First-principles data

Within SevenNet-0 (machine-learned potential), FePt2Hg (No. 123) is found to have an enthalpy of formation of 0.02 eV per atom. HfZr3NbC3N2 (Imm2) was studied in PET-MAD-S 1.6 (machine-learned potential), where its polycrystalline shear modulus in the Voigt-Reuss-Hill approximation equals 157.5 GPa, its Hill Young's modulus E_H equals 385.9 GPa, its maximum phonon frequency at Γ (simulation cell) equals 589.5 1/cm, its excess enthalpy over a mechanical mixture of Imm2 Hf4NbC3N2 and Imm2 Zr4NbC3N2 equals -2.394 meV/atom, its Hill-averaged Poisson ratio equals 0.225 and its longitudinal sound velocity v_l (polycrystalline) equals 7.340 km/s. Within HSE06@PBE, orthorhombic germanium selenide is found to have a theoretical E_gap of 1.15 eV. In the lab, GeSe (Pnma) shows a band gap of 1.0 eV (single crystal, optical absorption). strontium cerate (No. 156) was studied in SCAN (remark: doubtful: it includes the strain energy of another functional's geometry), where its enthalpy of formation equals -3.45 eV per atom. In experiments on SrCeO3 (Pnma), the formation enthalpy is -1687 kJ/mol (298.15 K, solution calorimetry in HCl + KI). Sc-site Pb (Pb_Sc) in ScBiO3 (No. 161) (1 in 6) was studied in PET-OMat-S (machine-learned potential), where its energy of substitution equals 7.32 eV. Within r2SCAN, the (100) facet of CaPd2As2 (No. 139) (6.4 Å film) is found to have an electron work function of 4.10 eV. GeSi2N4 (Pm) was studied in PBEsol, where its unit cell dimension a equals 7.739 angstrom, its lattice parameter b equals 2.967 angstrom, its lattice constant c equals 7.768 angstrom and its conventional unit cell angle β equals 119.7 °. Mg5Pb (No. 189) was studied in PBEsol, where its unit cell dimension a equals 5.562 angstrom, its lattice constant c equals 5.242 angstrom, its mass per unit volume equals 3.887 g/cm^3, its mean distance to the closest neighbouring atom equals 3.186 angstrom and its shortest interatomic distance d_min equals 3.170 angstrom. The (001) facet of PtPdTe4 (No. 14) (13.3 Å film) was studied in PBEsol, where its E_surf equals 0.40 J/m². Within PBE0@PBE, Te-site Nb (Nb_Te) in Rb2TeSe4 (No. 12) (25% Nb) is found to have a theoretical width of the largest electronic gap close to E_F of 1.231 eV, a theoretical gap between the highest occupied and lowest unoccupied levels of 1.231 eV, a total magnetization of the cell of 1 μ_B and a maximum site-projected spin moment of 0.671 μ_B. Within MACE-MPA-0 (machine-learned potential), BiRuO3 (No. 161) is found to have a lowest ω_opt(Γ) (< 0 if imaginary) of 89.59 1/cm. Within r2SCAN, the (010) facet of LaCu2InO4 (No. 12) (3.6 Å film) is found to have an EA of 2.91 eV. MgZnO2 (No. 12) was studied in r2SCAN0, where its theoretical width of the largest electronic gap close to E_F equals 5.112 eV and its theoretical gap between the highest occupied and lowest unoccupied levels equals 5.112 eV. As measured, Mg0.5Zn0.5O (alloy) has a band gap of 4.5 eV (film). Within PBEsol, SnGe2Si21 (No. 8) is found to have an average distance between Sn and its 4 nearest neighbours of 2.539 angstrom and an average distance between Ge and its 4 nearest neighbours of 2.377 angstrom. Within SevenNet-0 (machine-learned potential), the (111) facet of aluminum (16.2 Å film) is found to have an E_surf of 0.59 J/m². Experimentally, Al (fcc, Fm-3m) has a mean surface energy of 1.169 J/m² (polycrystal, ultrasonic measurement). Within r2SCAN, α-cristobalite silica (remark: doubtful: it includes the strain energy of another functional's geometry) is found to have an enthalpy of formation of -3.04 eV per atom. When it is measured, the formation enthalpy is -909.5 kJ/mol (α-cristobalite, 298 K).